When Au₂ClCs₃ (space group P4/mmm, No. 123) is calculated with DFT-PBEsol, the calculated band gap is 1.59 eV.

We ran DFT (LDA) on Mg3HgS3Se (space group Cm) and found that its electron effective mass is 0.16 m0.

We ran DFT-PBEsol on copper(I) nitride (Cu₃N) (space group Pm3̄m, No. 221) (uniaxially strained by -1.5% along [111]) (remark: without LO-TO splitting) and found that its ω_max(Γ) is 683 cm-1. When Cu3N (cubic anti-ReO3, Pm-3m) is measured, the highest zone-centre phonon is 629.1 cm⁻¹ (film, FTIR reflectivity and transmissivity).

When Mo₃Ni₂ (space group C2/m, No. 12) is calculated with hybrid DFT (HSE06), the V/N is 13.3 Å³/atom.

When AuBHg₂Se₄ (space group I4̄, No. 82) is calculated with DFT-PBEsol, the V/N is 23.4 Å³/atom.

We ran DFT (r2SCAN) on InGaAsP (space group P-4m2) and found that its V/N is 24.2 Å³/atom.

We ran DFT-PBEsol on As₂Ba₂Mg (space group Cmc2₁, No. 36) and found that its lowest zone-center optical phonon frequency (negative if imaginary) is 58.39 cm-1.

When N₄TiZn₂Zr (space group P2/m, No. 10) is calculated with PET-MAD-S 1.6 (machine-learned potential), the VRH shear modulus G is 87.46 GPa, the aggregate Young's modulus Y (VRH) is 229.3 GPa, the frequency of the highest optical mode at Γ in the computed cell is 679.6 cm-1, the polycrystalline Poisson's ratio ν (Hill average) is 0.311, the speed of sound (longitudinal, polycrystalline) is 7.054 km/s and the shear sound speed (polycrystalline) is 3.697 km/s.

We ran DFT (LDA) on scandium aluminate (ScAlO₃) (space group P2₁/m, No. 11) (under biaxial strain of -1.5% in the (100) plane) and found that its strain energy per atom is 4.118 meV per atom and its average in-plane normal stress (+ tensile, − compressive) is -3.893 GPa.

We ran DFT (r2SCAN) on Cd₄Se₂Te₃Zn (space group R3m, No. 160) and found that its V/N is 31.3 Å³/atom.

When Pb₅SeTe₄ (space group C2/m, No. 12) is calculated with hybrid DFT (HSE06), the V/N is 33.5 Å³/atom.

We ran MS1 on AgAlCd₂Se₄ (space group I4̄, No. 82) (external pressure of 2 GPa) and found that its V/N is 26.0 Å³/atom.

We ran MACE-MPA-0 (machine-learned potential) on Ag₆AsO₈Sb (space group P23, No. 195) (remark: doubtful: the cell and its end members may not have kept one structure) and found that its excess enthalpy over a mechanical mixture of P4̄3n Ag₃AsO₄ and P4̄3n Ag₃SbO₄ is 5.214 meV per atom.

We ran MS-B86bl on AgPdZn₂ (space group P4/mmm, No. 123) (remark: doubtful) and found that its Fermi velocity averaged over the Fermi surface is 10.14 10⁵ m/s.

We ran rVV10 on S₃Se₃Sn₂Zr (space group P3m1, No. 156) (external pressure of 2 GPa) and found that its calculated smallest direct gap is 0.809 eV.

When disodium tellurate (Na₂TeO₄) (space group I4̄2m, No. 121) is calculated with DFT-PBEsol, the V/N is 19.3 Å³/atom. In the lab, Na2TeO4 (Pbcn) shows a volume of 13.22 Å³/atom (diffraction).

When As₄BeMgSi₂ (space group I4̄, No. 82) is calculated with DFT (r2SCAN), the electron effective mass is 0.38 m0.

When C₇PbSi₆ (space group R3m, No. 160) is calculated with DFT-PBEsol (remark: without LO-TO splitting), the ω_max(Γ) is 937 cm-1.

We ran ωB97X on F₇KSc₂ (space group Cmmm, No. 65) and found that its calculated smallest direct gap is 13.89 eV.

We ran DFT (r2SCAN) on BaSr2ZnTe4 (space group P2/m) (remark: without LO-TO splitting) and found that its ω_max(Γ) is 162 cm-1.

We ran DFT (r2SCAN) on Al₂In₂NSb₃ (space group P3m1, No. 156) (remark: without LO-TO splitting) and found that its ω_max(Γ) is 513 cm-1.

When Re₅V₃ (space group P4/mmm, No. 123) is calculated with DFT-PBEsol, the V/N is 13.8 Å³/atom.

When Au₂HfNb₂Ta₃ (space group I4mm, No. 107) is calculated with MS1, the formation energy is -0.18 eV atom⁻¹.

When SrCaAlTaO6 (space group F-43m) is calculated with r²SCAN+D3(BJ), the total (electronic + ionic) dielectric constant is 51.1.

When Br₃H₂I₂In (space group P1, No. 1) is calculated with r²SCAN+D3(BJ), the formation energy is -0.65 eV atom⁻¹.

We ran hybrid DFT (HSE06) on NbO₄Sb (space group Cmc2₁, No. 36) (under biaxial strain of +0.8% in the (001) plane) (remark: without LO-TO splitting) and found that its ω_max(Γ) is 905 cm-1.

We ran hybrid DFT (HSE06) on AlO₆Pb₂Ta (space group Fm3̄m, No. 225) and found that its formation energy is -2.27 eV atom⁻¹.

We ran DFT (r2SCAN) on AlB₇P₈ (space group P3m1, No. 156) and found that its mass density is 2.864 g/cm^3, its average nearest-neighbor distance is 1.994 Å, its a is 6.565 Å, its unit cell dimension c is 5.444 Å, its mean nearest-neighbour (NN) distance of boron for a coordination number of 4 is 1.996 Å and its mean nearest-neighbour (NN) distance of aluminum for a coordination number of 4 is 2.215 Å.

We ran DFT (LDA) on AuPtSi₄Sr₂Zn₂ (space group C222, No. 21) (remark: doubtful: it includes the strain energy of another functional's geometry) and found that its excess enthalpy over a mechanical mixture of I4̄m2 SrAuZnSi₂ and I4̄m2 SrPtZnSi₂ is -5.028 meV per atom.

When YHfN2 (space group R-3m) is calculated with DFT (r2SCAN), the V/N is 12.9 Å³/atom.

When O₆PbSW (space group P3, No. 143) is calculated with DFT-PBEsol, the bulk modulus is 44 GPa.

We ran PET-OMAD-S (machine-learned potential) on AuBaPd₂ (space group R3̄m, No. 166) and found that its elastic constant C44 is 6.33 GPa and its polycrystalline Poisson's ratio ν (Hill average) is 0.318.